Computed values

With SCAN, we obtain for L12 MnNi₃ a density of states within about 0.2 eV of the Fermi level of 0.463 states/eV per atom, a mean Fermi velocity of 4.842 10⁵ m/s, a spin polarisation near the Fermi level of -25.26 % and a largest spin moment on one atom of 3.648 μB. In experiments on MnNi3 (Pm-3m), the ordered moment is 3.2 μB (for Mn, ordered alloy).

Calculations on W2SiGe3 (Amm2) with PBE+SOC yield a density of states within about 0.2 eV of the Fermi level of 0.235 states/eV per atom.

Calculations on δ-tungsten monocarbide with LDA yield a density of states within about 0.2 eV of the Fermi level of 0.147 states/eV per atom.

Calculations on Fe2P (Fm-3m) (on the lattice of Ir2P) with PBEsol yield a density of states within about 0.2 eV of the Fermi level of 1.492 states/eV per atom, a mean Fermi velocity of 2.190 10⁵ m/s, a spin polarisation near the Fermi level of -74.04 %, a largest spin moment on one atom of 1.386 μB, a Drude plasma energy (mean over directions) of 4.356 eV and a resistivity times mean free path, ρλ (mean over directions) of 7.823 10⁻¹⁶ Ω m². Experiment gives unstrained Fe2P (P-62m) an ordered moment of 0.92 μB (single crystal, for Fe, 77 K, polarized neutron diffraction at liquid-nitrogen temperature).

With PBEsol, we obtain for HfCoNiSi₂ (#119) (-0.75% isotropic strain within the (100) plane) a density of states within about 0.2 eV of the Fermi level of 0.699 states/eV per atom, a spin polarisation near the Fermi level of 4.40 %, a largest spin moment on one atom of 0.264 μB, an energy relative to the unstrained cell of 1.501 meV/atom and a mean in-plane stress, positive in tension of -2.465 GPa.

Calculations on Sr2HfFeO6 (Fm-3m) (-0.8% biaxial strain in the (001) plane) with PBEsol yield a density of states within about 0.2 eV of the Fermi level of 0.364 states/eV per atom, a spin polarisation near the Fermi level of -100 %, a largest spin moment on one atom of 1.650 μB, an energy relative to the unstrained cell of 2.193 meV/atom and a mean in-plane stress, positive in tension of -3.481 GPa.

Calculations on NaCrWS4 (P2/m) with PBEsol yield a density of states within about 0.2 eV of the Fermi level of 0.264 states/eV per atom, a spin polarisation near the Fermi level of -42.57 % and a largest spin moment on one atom of 2.363 μB.

Calculations on NbReS2Se2 (P-6m2) with LDA yield a density of states within about 0.2 eV of the Fermi level of 0.716 states/eV per atom.

Calculations on RhCo (P-6m2) with r2SCAN yield a density of states within about 0.2 eV of the Fermi level of 0.817 states/eV per atom, a mean Fermi velocity of 4.473 10⁵ m/s, a spin polarisation near the Fermi level of -50.02 % and a largest spin moment on one atom of 2.127 μB.

Calculations on MnSnBi (#69) (under biaxial strain of -2.25% in the (010) plane, other dimensions fixed) with PBE yield a density of states within about 0.2 eV of the Fermi level of 0.603 states/eV per atom, a spin polarisation near the Fermi level of -10.98 %, a largest spin moment on one atom of 3.061 μB and a mean in-plane stress, positive in tension of -3.323 GPa.

With r2SCAN, we obtain for BiBa₂NbO₆ (#123) a density of states within about 0.2 eV of the Fermi level of 0.117 states/eV per atom.

With LAK, we obtain for distrontium copper trioxide (#71) a density of states within about 0.2 eV of the Fermi level of 0.113 states/eV per atom.

With r2SCAN, we obtain for ZrMoSiGe (#47) a density of states within about 0.2 eV of the Fermi level of 0.521 states/eV per atom and a mean Fermi velocity of 5.765 10⁵ m/s.

With PBEsol, we obtain for a 2D form of vanadium(IV) telluride (remark: doubtful) a density of states within about 0.2 eV of the Fermi level of 0.674 states/eV per atom and a largest spin moment on one atom of 0.625 μB.

Calculations on PbSi₃C₂Ge₂ (#8) (+1% isotropic strain within the (001) plane) with PBEsol yield a density of states within about 0.2 eV of the Fermi level of 0.266 states/eV per atom, an energy relative to the unstrained cell of 1.853 meV/atom and a mean in-plane stress, positive in tension of 1.686 GPa.

With PBE, we obtain for a 2D form of MnBiInTe₄ a density of states within about 0.2 eV of the Fermi level of 0.239 states/eV per atom, a spin polarisation near the Fermi level of 41.21 % and a largest spin moment on one atom of 4.166 μB.

With PBE, we obtain for Ba2FeNbO6 (P4/mmm) (+0.8% biaxial strain in the (110) plane) a density of states within about 0.2 eV of the Fermi level of 0.208 states/eV per atom, a spin polarisation near the Fermi level of -58.86 %, a largest spin moment on one atom of 3.815 μB, an energy relative to the unstrained cell of 1.359 meV/atom and a mean in-plane stress, positive in tension of 1.907 GPa.

Calculations on Mn3Co3Sn2 (Amm2) (-2% biaxial strain in the (001) plane) with PBEsol yield a density of states within about 0.2 eV of the Fermi level of 1.231 states/eV per atom, a spin polarisation near the Fermi level of -32.59 % and a largest spin moment on one atom of 2.256 μB.

Calculations on SnGe₇ (#146) with PBEsol yield a density of states within about 0.2 eV of the Fermi level of 0.256 states/eV per atom.

Calculations on Ti₂CO (#166) (at the lattice parameters of Hf₂CO) with PBE yield a density of states within about 0.2 eV of the Fermi level of 0.522 states/eV per atom and a mean Fermi velocity of 3.092 10⁵ m/s.

With TPSS, we obtain for Ti₃VAl₂C₂ (#156) (+2% isotropic strain within the (0001) plane) a density of states within about 0.2 eV of the Fermi level of 0.467 states/eV per atom.

With PBEsol, we obtain for CoCu (P63/mmc) (+1.5% biaxial strain in the (0001) plane, other dimensions held) a density of states within about 0.2 eV of the Fermi level of 0.982 states/eV per atom, a mean Fermi velocity of 3.196 10⁵ m/s, a spin polarisation near the Fermi level of -64.72 %, a largest spin moment on one atom of 1.580 μB, an energy relative to the unstrained cell of 6.656 meV/atom and a mean in-plane stress, positive in tension of 7.180 GPa.

Calculations on CoRu₃Si₄ (#6) (+1.5% [100] uniaxial strain) with PBE yield a density of states within about 0.2 eV of the Fermi level of 0.602 states/eV per atom, a spin polarisation near the Fermi level of -2.43 %, a largest spin moment on one atom of 0.487 μB, an energy relative to the unstrained cell of 2.419 meV/atom and a uniaxial stress, positive in tension of 3.993 GPa.

With LDA, we obtain for CeLaCo2Si2 (P4mm) (remark: doubtful) a density of states within about 0.2 eV of the Fermi level of 1.806 states/eV per atom.

Calculations on W₂PtGa₅ (#123) with PW91 yield a density of states within about 0.2 eV of the Fermi level of 0.536 states/eV per atom.

Calculations on Cu2Al3 (Immm) (-0.8% uniaxial strain along [100]) with PBEsol yield a density of states within about 0.2 eV of the Fermi level of 0.351 states/eV per atom, an energy relative to the unstrained cell of 0.313 meV/atom and a uniaxial stress, positive in tension of -0.566 GPa.

Calculations on a 2D form of niobium(IV) selenide (uniaxial strain of -1% parallel to the shortest primitive vector) with GFN1-xTB (tight binding) yield a density of states within about 0.2 eV of the Fermi level of 1.607 states/eV per atom, an energy relative to the unstrained cell of 0.107 meV/atom and a uniaxial stress, positive in tension of -0.016 N/m.

Calculations on Pb₇Sn (#156) with revPBE yield a density of states within about 0.2 eV of the Fermi level of 0.261 states/eV per atom.

With LDA+U, we obtain for a 2D form of titanium(III) oxybromide a density of states within about 0.2 eV of the Fermi level of 0.514 states/eV per atom.

Calculations on Ti2CSn MAX phase (P63/mmc) (+1.5% shear strain between [11-20] and [1-100]) with PBEsol (remark: doubtful: the k-mesh, or the interpolation on it, may be too coarse) yield a density of states within about 0.2 eV of the Fermi level of 0.472 states/eV per atom.

With PBEsol, we obtain for CaOsS3 (Pm-3m) a density of states within about 0.2 eV of the Fermi level of 1.053 states/eV per atom, a spin polarisation near the Fermi level of 16.76 % and a largest spin moment on one atom of 1.010 μB.

With vdW-DF-cx, we obtain for CaTi₃O₆ (#123) a density of states within about 0.2 eV of the Fermi level of 0.383 states/eV per atom, a spin polarisation near the Fermi level of 72.85 % and a largest spin moment on one atom of 1.624 μB.